- Na$_{2}$Ba$_{2}$O(10$\bar{1}$0) in P6$_{3}$/mmc, #194: r2SCAN surface energy 0.25 J/m2
- CuFe$_{2}$InSe$_{4}$(111) in I$\bar{4}$2m, #121: r2SCAN surface energy 0.42 J/m2
- CsReO$_{4}$ (cesium perrhenate) in Pnma, #62: PBE0 net magnetic moment μ 0.00 Bohr magnetons per atom
- Mg$_{2}$RuO$_{4}$ in Fd$\bar{3}$m, #227: r2SCAN heat of formation -1.92 eV/atom
- VWO4 in P-1, double counting: following, bands: r2scan, kelvin: 600, wavelength: 633: r²SCAN+DMFT at 600 K with no U on the anions DMFT-calculated solar absorptivity at a film thickness of 200 nm 73 %
- Cu$_{3}$Au$_{3}$Ta$_{2}$Se$_{8}$ in R3m, #160: HSE06 mean atomic volume 26.2 Å^3/atom
- Cd$_{4}$Sn$_{3}$ in R$\bar{3}$m, #166: r2SCAN mass per unit volume 7.65 g/cc, cohesive energy 1.86 eV/atom, density of states at the Fermi level 0.404 per eV per atom
- Bi$_{2}$O$_{2}$S (bismuth oxysulfide) in Pnnm, #58: r2SCAN compression modulus 57 GPa
- BaZn$_{2}$As$_{2}$ in Pnma, #62: HSE06+D3 calculated band-gap energy 0.71 eV [measured: BaZn2As2 (tetragonal ThCr2Si2-type (beta), I4/mmm): band gap = 0.23 eV (ceramic, four-probe dc conductivity)]
- Zr$_{2}$CS$_{2}$ in P$\bar{3}$m1, #164: r²SCAN+rVV10 mass per unit volume 4.65 g/cc, signed distance to the hull of all other phases (positive above) 189 meV/atom, cohesive energy 6.56 eV/atom, density of states at the Fermi level 0.17 per eV per atom
- BaPbTi2O6 in I4mm, (100) surface: r2SCAN surface energy 1.14 J/m2
- Mo8O15N in P1: r2SCAN ρ × λ 27.3 10⁻¹⁶ Ω m², resistivity–mean free path product along the most favorable axis 21.8 10⁻¹⁶ Ω m², ρ$_{0λ}$ along the worst transport axis 35.4 10⁻¹⁶ Ω m², current spin polarization P (majority minus minority) 0.00 %
- Bi2S5 in C2: r²SCAN+D4 net magnetic moment μ 0.00 Bohr magnetons per atom
- MgIn$_{2}$ in P4/nmm, #129: r²SCAN+rVV10, from the optical spectrum free-carrier plasma energy 8.59 eV
- Sc$_{8}$PdPt$_{7}$Bi$_{4}$Sb$_{4}$ in F$\bar{4}$3m, #216, temperature: 300, grain: 50: Boltzmann equation in PET-MAD, on a structure that the potential relaxed and DFT didn't 4ph share of the total scattering rate of heat-carrying phonons at 300 K (phonon BTE with an ML potential) 6.7 %, phonon mean free path at which the normalized cumulative κ$_{L}$ reaches 0.5 (BTE with an MLFF, T = 300 K) 156.7 nm, aa component of the lattice thermal conductivity tensor at 300 K (phonon Boltzmann equation, ML interatomic potential) 6.63 W m-1 K-1, κ$_{L}$ along b at 300 K (BTE, MLIP) 6.63 W m-1 K-1, lattice thermal conductivity along [001] at 300 K obtained by solving the BTE with MLIP force constants 6.63 W m-1 K-1, orientationally averaged lattice thermal conductivity κ$_{lat}$ with grain-boundary scattering (d = 50 nm, T = 300 K, ML potential, BTE) 2.11 W m-1 K-1
- Co3RhSi8 in Pm-3m: r2SCAN mean atomic volume 13.1 Å^3/atom
- MgNiP$_{2}$O$_{7}$ in P1, #1: r²SCAN+U mean atomic volume 10.6 Å^3/atom
- Cs$_{3}$BiTe$_{3}$ in C2/c, #15: HSE06 calculated band-gap energy 1.93 eV
- ZnBe2Se2S in Imm2, (100) surface: r2SCAN surface energy 0.50 J/m2
- Ca3ReN3 in P63/m: r2SCAN mass per unit volume 4.84 g/cc, cohesive energy 4.95 eV/atom, density of states at the Fermi level 0.31 per eV per atom
- SrLa$_{2}$O$_{4}$ in I$\bar{4}$2d, #122: r2SCAN compression modulus 106 GPa
- Ra$_{2}$ThPt$_{2}$Au$_{4}$ in P$\bar{3}$m1, #164: r2SCAN mean atomic volume 27.1 Å^3/atom
- AgMnSe2 in R3m: r2SCAN net magnetic moment μ 1.00 Bohr magnetons per atom
- LiMoOBr$_{2}$F$_{3}$(01$\bar{1}$) in P$\bar{1}$, #2: r²SCAN+rVV10 surface energy 0.16 J/m2